{"formula": "HfPtGe", "sg": "P63mc", "xc": "r²SCAN", "volume [Å³ per atom]": 17.6}
{"formula": "ordered Sr0.75Ca0.25O3", "sg": "C2", "xc": "GLLB-SC", "theoretical smallest direct gap [eV]": 4.832}
{"formula": "CoPtBr6", "sg": "C2/m", "case": "AFM, alternating (001) planes", "xc": "r2SCAN+rVV10", "theoretical band gap [eV]": 1.20}
{"formula": "BaLa2Pt", "sg": "R-3m", "xc": "PET-OMat-S (machine-learned potential)", "lowest optical phonon at the zone centre (negative if imaginary) [cm⁻¹]": 24.65}
{"formula": "bismuth monotelluride", "sg": "P6_3/mmc", "xc": "PET-MAD-S 1.6 (machine-learned potential)", "formation energy [eV per atom]": 0.10, "observed": "BiTe (P-3m1): formation enthalpy -34 kJ/mol (298 K, EMF of concentration cells)"}
{"formula": "4H-Ge", "sg": "P63/mmc", "case": "+1.5% shear strain between [0001] and [11-20]", "xc": "GFN1-xTB (tight binding)", "energy relative to the unstrained cell [meV/atom]": 0.472, "shear stress [GPa]": 0.419}
{"formula": "CePt2Zn3", "sg": "P6/mmm", "xc": "WC", "density of states within about 0.2 eV of the Fermi level [states/eV per atom]": 1.446, "spin polarisation near the Fermi level [%]": 49.94, "largest spin moment on one atom [μB]": 0.435}
{"formula": "KSeO4", "sg": "P-1", "case": "under uniaxial strain of +0.75% in the [100] direction", "xc": "r²SCAN", "volume [Å³ per atom]": 17.1}
{"formula": "fcc Ar", "sg": "Fm-3m", "xc": "rVV10", "Poisson's ratio (Hill average)": 0.283, "observed": "Poisson's ratio 0.25 (solid, 0 K, sonic)"}
{"formula": "hexagonal lanthanum oxysulfide", "case": "under uniaxial strain of -3% in the [1-100] direction", "xc": "CHGNet 0.3.0 (machine-learned potential)", "energy relative to the unstrained cell [meV/atom]": 3.499, "uniaxial stress, positive in tension [GPa]": -1.872}
{"formula": "Hg2Cd3S3Se2", "sg": "R3m", "xc": "PET-OMat-S (machine-learned potential)", "volume [Å³ per atom]": 28.0}
{"formula": "ZnHg2Te3", "sg": "Cmc2_1", "xc": "r2SCANh", "theoretical smallest direct gap [eV]": 0.712}
{"formula": "CrO", "sg": "P42/mmc", "xc": "r²SCAN", "remark": "not the ground state", "magnetic moment [μB per atom]": 1.70}
{"formula": "Ca2ZnSeO6", "sg": "R-3", "xc": "PBEsol", "volume [Å³ per atom]": 10.9}
{"formula": "TiNb3S4Se4", "sg": "P3m1", "case": "P = 4.5 GPa", "xc": "HSE06+D3(BJ)", "density of states within about 0.4 eV of the Fermi level [states/eV per atom]": 0.208, "spin polarisation near the Fermi level [%]": -46.10, "largest spin moment on one atom [μB]": 0.535}
{"formula": "Cu3Al5", "sg": "Pmmm", "xc": "HSE06", "theoretical band gap [eV]": 0.00}